Task: estimate the optB88-vdW result for ScLiSe2 (scandium lithium selenide) [R3m, #160].
Answer: heat of formation -1.64 eV per atom

Q: What does GGA-PBEsol give for intermetallic NiAl4 [I4/mmm, #139]?
A: The D(E) averaged from about 0.2 eV below to about 0.2 eV above E_F is 0.326 states/eV per atom.

Task: estimate the vdW-DF3-opt1 result for Cs2NaSbSe4 [I-42m].
Answer: mean atomic volume 33.7 Å3/atom

Task: estimate the WC result for MnHgCl2 [C2/m].
Answer: magnetic moment 0.00 Bohr magnetons per atom

Q: What does GGA-PBEsol give for Cd5Mg2STe6 [R3m, #160] (+2.4% (0001) biaxial strain)?
A: The strain energy is 7.979 meV per atom and the ⟨σ_∥⟩ (tension positive) is 1.615 GPa.

Task: estimate the r2SCAN+D3(BJ) result for Ag3ScIn2Te6 (silver scandium indium telluride) [C2, #5].
Answer: heat of formation -0.46 eV per atom

Task: estimate the PET-OMat-S+D3(BJ) (machine-learned potential) result for Al2Mg2S2Se3 [P-3m1, #164].
Answer: C44 13.48 GPa and isotropic Poisson ratio (VRH) 0.264

Q: What does GGA-PBEsol give for intermetallic AgCu5 [P4/mmm, #123] (-0.75% axial strain in the [110] direction)?
A: The calculated band gap is 0.00 eV.

Q: What does PET-OMat-S (machine-learned potential) give for intermetallic Ti5Pd3 [P4/mmm, #123]?
A: The mean atomic volume is 16.1 Å3/atom.

Q: What does SevenNet-l3i5+D3(BJ) (machine-learned potential) give for TiP2O6F2 [P-3m1, #164] (-1.5% (0001) biaxial strain)?
A: The lowest q = 0 optical phonon frequency ν_opt (minus sign if imaginary) is -90.82 cm-1.

Q: What does PET-OMAD-S (machine-learned potential) give for cubic magnesium peroxide (remark: without LO-TO splitting)?
A: The highest optical phonon frequency at Γ is 901 cm-1.

Task: estimate the SOGGA11 result for PbLaSbO6 [P312, #149] (+1% (11-20) biaxial strain).
Answer: calculated lowest direct bandgap 3.133 eV

Task: estimate the HSE result for SrInAlGe2 [P3m1] (remark: without LO-TO splitting).
Answer: highest optical phonon frequency at Γ 270 cm-1

Task: estimate the rVV10 result for lanthanum monochloride [C2/m, #12].
Answer: mean atomic volume 33.1 Å3/atom

Q: What does PET-OMat-S (machine-learned potential) give for YRuCu [Imma] (-2% biaxial strain in the (001) plane)?
A: The lowest q = 0 optical phonon frequency ν_opt (minus sign if imaginary) is 107.7 cm-1.

Q: What does r2SCAN+D4 give for La2Br4ICl [Amm2] (remark: without LO-TO splitting)?
A: The highest optical phonon frequency at Γ is 211 cm-1.

Q: What does MACE-MPA-0 (machine-learned potential) give for SrGaTlS4 (strontium gallium thallium sulfide) [P4/nbm, #125]?
A: The C44 is 12.29 GPa, the isotropic Poisson ratio (VRH) is 0.274, the aggregate compressional wave velocity V_P is 3.389 km/s, the polycrystalline transverse sound velocity is 1.891 km/s and the Debye temperature (elastic) is 211.6 K.

Task: estimate the r2SCAN+rVV10+SOC result for AgAuSn2 [P4/mmm].
Answer: calculated band gap 0.00 eV

When CdTe (F-43m) is measured, the volume is 34.01 Å³/atom (diffraction).
Task: estimate the PBEsol+D3(BJ) result for zinc-blende cadmium telluride.
Answer: mean atomic volume 32.9 Å3/atom

Task: estimate the rVV10 result for CuC2N2S2 [C2/m, #12].
Answer: heat of formation 0.16 eV per atom

Q: What does GGA-PBEsol give for TiNb4CN4 [P-6m2, #187]?
A: The heat of formation is -1.18 eV per atom.

Task: estimate the mBJ result for Sc2InGaO6 [P-3m1] (-3% uniaxial strain along [0001]).
Answer: calculated band gap 4.19 eV

Task: estimate the HSE result for Hg5MgSSe5 [Cm, #8].
Answer: heat of formation -0.42 eV per atom

Q: What does optB88-vdW give for tetracyanoethylene [P21/c, #14]?
A: The calculated band gap is 2.13 eV.

Task: estimate the GGA-PBEsol result for Al2AgS3I [Cm, #8] (in the AgGa2S3I lattice) (remark: without LO-TO splitting).
Answer: highest optical phonon frequency at Γ 453 cm-1

In the lab, unstrained CdSnO3 (ilmenite, R-3) shows a band gap of 3.07 eV.
Task: estimate the GW (G₀W₀@PBE) result for ilmenite-type cadmium metastannate (+1.5% axial strain in the [11-20] direction).
Answer: calculated lowest direct bandgap 2.336 eV

Task: estimate the GW (G₀W₀@PBE) result for HgBa2O2Cl2 [C2/m, #12] (in the Sr2HgO2Cl2 lattice).
Answer: calculated lowest direct bandgap 5.619 eV

Q: What does r²SCAN give for Pb5Sn3Se8 (lead tin selenide) [R-3m, #166] (remark: without LO-TO splitting)?
A: The highest optical phonon frequency at Γ is 152 cm-1.

Task: estimate the GGA-PBEsol result for ZnCd5S4Se2 [Pmm2, #25].
Answer: calculated band gap 0.83 eV

Task: estimate the HSE result for intermetallic SrAu2Ga [R-3m, #166].
Answer: polycrystalline transverse sound velocity 1.584 km/s and Debye temperature (elastic) 182.7 K

Task: estimate the GGA-PBEsol result for K2PdS2 [Cmc21].
Answer: CBM effective mass 0.74 m₀

Task: estimate the GGA-PBEsol result for GaAl6P7 [R3m].
Answer: bulk modulus B_0 87 GPa